Computed values

G0W0 with spin-orbit coupling run on rhombohedral rubidium iodate in No. 160 finished: calculated bandgap energy = 4.9 eV [expt.: optical gap = 4.0 eV (at an unstated temperature)]
r2SCAN+D4 run on monoclinic C₃SeCl in No. 13 finished: net spin moment = 0.0 Bohr magnetons per atom
DFT-LDA run on SnO2 in C2/m (remark: without LO-TO splitting) finished: highest-frequency Γ mode without LO–TO splitting = 754 1/cm [expt.: SnO2 (rutile, P42/mnm): highest zone-centre phonon = 776 cm⁻¹ (single crystal, B2g, Raman)]
r2SCAN+rVV10 run on trigonal Li₂Ge₃SiTe₅ in No. 156 finished: cell volume per atom = 25 Å³/atom
r²SCAN run on orthorhombic In₂(BF₄)F in No. 58 finished: calculated Kane energy E_P of the lowest direct interband transition = 2.07 eV
r2SCAN, from the optical spectrum run on tetragonal Cu₅Zn₄Ga in No. 129 finished: free-carrier plasma frequency ω_p = 8.80 eV
r²SCAN run on BaTiO3 in I4cm finished: cell volume per atom = 13 Å³/atom [expt.: BaTiO3 (R3m): volume = 12.84 Å³/atom (diffraction)]
r2SCAN+rVV10, from the Fermi surface run on hexagonal Li₄IrPdPt₂ in No. 187 finished: average Drude plasma frequency = 6.63 eV
r2SCAN+rVV10 run on orthorhombic NaTl₃Se₄ in No. 66 finished: cell volume per atom = 27 Å³/atom
phonons alone in PBEsol, at 300 K run on ε-titanium hydride finished: electron mean free path at room temperature = 7.7 nm
r2SCAN+rVV10 run on orthorhombic Cs₂TeSe₂ in No. 44 finished: mass per unit volume = 4.94 g/cm3, energy above the lowest-energy combination of other phases = 21 meV/atom, atomisation energy per atom = 2.91 eV/atom
r²SCAN run on Zr4Ni3CuPb4 in P-43m finished: formation energy per atom = -0.4 eV/atom
r²SCAN run on K3TlF6 in Pn-3 finished: formation energy per atom = -2.6 eV/atom
HSE run on cation-ordered rock-salt lithium orthoniobate finished: calculated bandgap energy = 5.5 eV
r²SCAN run on rhombohedral Li₃Ge in No. 166 finished: formation energy per atom = -0.4 eV/atom
r²SCAN run on hexagonal PaRhP in No. 194 finished: mass per unit volume = 11.04 g/cm3, energy above the lowest-energy combination of other phases = 52 meV/atom, atomisation energy per atom = 6.28 eV/atom, DOS at E_F = 1.11 per eV per atom
r²SCAN run on Li2PbSiO4 in I-42m finished: formation energy per atom = -2.3 eV/atom
a calculation of effective masses (r2SCAN on HSE06's structure, without spin-orbit coupling) run on orthorhombic SrCaSn₂O₆ in No. 44 finished: average effective mass of holes = 2.22 m₀, electron effective mass for density of states calculations = 0.37 m₀, m*_e along the lightest axis = 0.32 m₀, maximum directional electron effective mass = 0.42 m₀, energy of the next band above the CBM at the same k-point, relative to the CBM = 3.53 eV, hole DOS mass = 4.84 m₀
a learned potential, which relaxed it where DFT didn't run on Zr5Sn in Cmmm finished: relaxed volume (MLIP only) = 22.23 Å³/atom, MLIP formation energy of the MLIP-relaxed structure = -0.270 eV/atom, ML-potential energy above competing phases at the potential's own optimised structure = 29 meV/atom
r²SCAN run on rhombohedral NaCdF₃ in No. 161 (remark: without LO-TO splitting) finished: highest-frequency Γ mode without LO–TO splitting = 448 1/cm
r²SCAN run on trigonal Hf₄Zr₄N in No. 164 finished: cell volume per atom = 21 Å³/atom
GGA-PBEsol run on hexagonal lanthanum hydroxide in No. 176 finished: cell volume per atom = 10 Å³/atom
r²SCAN run on Mg4ScO4N in I4/m finished: formation energy per atom = -2.7 eV/atom
r²SCAN run on KNa2Li(SO4)2 in P-3 finished: static ε_r = 8
r²SCAN run on Bi4Re2O13 in P-1 finished: optical permittivity ε_opt = 4.52
r2SCAN+D4 run on 4H-gallium selenide finished: formation energy per atom = -0.7 eV/atom [expt.: GaSe (phase not stated): formation enthalpy = -145 kJ/mol (single crystal, 298.15 K, combustion and synthesis calorimetry)]
r2SCAN, of the electrons alone, at long wavelengths run on HgTiO3 in R3c finished: refractive index (RI) = 2.645, birefringence = 0.223
r²SCAN run on orthorhombic HfGeSi in No. 63 finished: formation energy per atom = -0.5 eV/atom
an optimally tuned hybrid with spin-orbit coupling run on trigonal K₃Sn₂O₃Br in No. 164 finished: calculated bandgap energy = 4.1 eV
r2SCAN+rVV10 run on NiNbTe2 in Pmna finished: mass per unit volume = 7.42 g/cm3, energy above the lowest-energy combination of other phases = -35 meV/atom, atomisation energy per atom = 4.67 eV/atom, DOS at E_F = 0.49 per eV per atom
rev-vdW-DF2 run on hexagonal Ga₂SeS in No. 186 finished: mass per unit volume = 4.42 g/cm3, energy above the lowest-energy combination of other phases = 11 meV/atom
r2SCAN+rVV10 run on CsCuCd2Te3 in Ama2 finished: calculated bandgap energy = 0.5 eV